{"formula": "CaZnGeSe₃", "sg": "P6̄", "xc": "DFT (r2SCAN)", "remark": "without LO-TO splitting", "top zone-centre optical mode [1/cm]": 186}
{"formula": "PbZrO₂I₂", "sg": "P4mm", "xc": "SevenNet-0+D3(BJ) (machine-learned potential)", "ΔHf [eV/atom]": -1.92}
{"formula": "ZrSSe", "sg": "P3m1", "xc": "r²SCAN+rVV10", "calculated band gap [eV]": 0.91, "observed": "ZrSSe (P-3m1): band gap 1.46 eV (single crystal, n-type, approximate)"}
{"formula": "berthierite (FeSb₂S₄)", "sg": "Pnma", "xc": "DFT (PBEsol)", "remark": "doubtful", "V/N [Å³ per atom]": 18.9, "observed": "volume 21.65 Å³/atom (diffraction)"}
{"formula": "In3Al2As2Sb3", "sg": "R3m", "xc": "PET-OMAD-S (machine-learned potential)", "ΔHf [eV/atom]": -0.12}
{"formula": "Ag₇In₃", "sg": "P3m1", "case": "+0.8% uniaxial strain along [0001]", "xc": "DFT (PBE)", "remark": "doubtful: the k-mesh, or the interpolation on it, may be too coarse", "a [angstrom]": 3.046, "c-axis lattice parameter [angstrom]": 25.34, "density ρ [g/cm^3]": 8.966, "average nearest-neighbor distance [angstrom]": 2.968, "shortest bond length from In to its first coordination sphere [angstrom]": 3.046, "distance from In to its farthest first-shell neighbor [angstrom]": 3.783}
{"formula": "L21 Cu₂CoSn", "case": "at 8 GPa", "xc": "TPSS", "net spin moment [μB/atom]": 0.22}
{"formula": "ordered Mo₀.₇₅W₀.₂₅S₂", "sg": "Imm2", "xc": "PET-OMat-S+D3(BJ) (machine-learned potential)", "ΔHf [eV/atom]": -1.00}
{"formula": "SiC7", "sg": "P-43m", "case": "+1% biaxial strain in the (001) plane", "xc": "non-SCC DFTB+LJ (tight binding)", "ΔE vs. the undeformed cell [meV atom⁻¹]": 3.390, "average in-plane normal stress (+ tensile, − compressive) [GPa]": 7.312}
{"formula": "In₂AlN₃", "sg": "Cmc2₁", "case": "-2.4% biaxial strain in the (100) plane, other dimensions held", "xc": "revPBE+D3(BJ)", "electron effective mass m* [mₑ]": 0.16}
{"formula": "Ba₂MnHgS₄", "sg": "P4/mmm", "case": "+4.5% shear strain between [100] and [001]", "xc": "DFT (PBE)", "N(E) within ~0.2 eV of EF [states/eV per atom]": 0.241, "spin polarization around the Fermi energy [%]": -71.45, "largest local magnetic moment (spin contribution) [μ_B]": 3.657, "ΔE vs. the undeformed cell [meV atom⁻¹]": 0.615, "shear stress component [GPa]": 0.151}
{"formula": "ZrTaCN", "sg": "P4/mmm", "xc": "DFT (PBEsol)", "ΔHf [eV/atom]": -1.24}
{"formula": "rutile GeO2", "sg": "P42/mnm", "xc": "DFT (LDA)", "calculated band gap [eV]": 1.73, "observed": "band gap 4.68 eV (rutile, 10 K, optical absorption)"}
{"formula": "ordered In₀.₅Ga₀.₅N", "sg": "R3m", "xc": "RPBE", "calculated minimum direct band gap [eV]": 0.151, "observed": "In0.5Ga0.5N (alloy, wurtzite, P63mc): band gap 1.75 eV (film, 295 K, optical absorption)"}
{"formula": "Ti₂CoCu", "sg": "P4/mmm", "case": "+2% uniaxial strain along [100], other dimensions held", "xc": "DFT (PBEsol)", "average nearest-neighbor distance [angstrom]": 2.584, "shortest bond length from Ti to its first coordination sphere [angstrom]": 2.584, "distance from Ti to its farthest first-shell neighbor [angstrom]": 2.619}
{"formula": "AgAlAs2P2", "sg": "C2", "case": "at 1.5 GPa", "xc": "HSE06@PBE", "calculated minimum direct band gap [eV]": 1.880}
{"formula": "h-ScN", "sg": "P63/mmc", "xc": "hybrid DFT (HSE06)", "calculated band gap [eV]": 1.49, "observed": "ScN (rock salt, Fm-3m): band gap 1.2 eV (ARPES)"}
{"formula": "Ag₃Cu₃Sn₂", "sg": "Pm", "xc": "SevenNet-0 (machine-learned potential)", "lowest zone-centre optic mode frequency (negative when imaginary) [1/cm]": 45.07}
{"formula": "ordered NiGe₀.₂₅Si₀.₇₅", "sg": "R3", "xc": "DFT (PBEsol)", "V/N [Å³ per atom]": 11.5}
{"formula": "Cd2ZnS2Se", "sg": "I-4m2", "case": "+1% biaxial strain in the (001) plane, other dimensions held", "xc": "WC", "ΔE vs. the undeformed cell [meV atom⁻¹]": 1.819, "average in-plane normal stress (+ tensile, − compressive) [GPa]": 1.275}
{"formula": "In₅GaP₅Sb", "sg": "P3m1", "case": "on the lattice of In5GaAs5Sb", "xc": "DFT (r2SCAN)", "elastic tensor component C44 [GPa]": 25.80, "ν_VRH": 0.212, "polycrystalline longitudinal sound velocity [km/s]": 4.271, "transverse acoustic velocity vT in polycrystalline form [km/s]": 2.582, "Debye temperature (elastic) [K]": 277.7}
{"formula": "Ta₃VO₁₀", "sg": "Pm", "case": "at 12 GPa", "xc": "LAK", "calculated band gap [eV]": 1.86}
{"formula": "AlB3N2P2", "case": "sheet", "xc": "hybrid DFT (HSE06)", "valence band maximum below the vacuum level [eV]": 5.92}
{"formula": "Ba₃LaSi₈", "sg": "Cmmm", "xc": "DFT (PBEsol)", "ΔHf [eV/atom]": -0.44}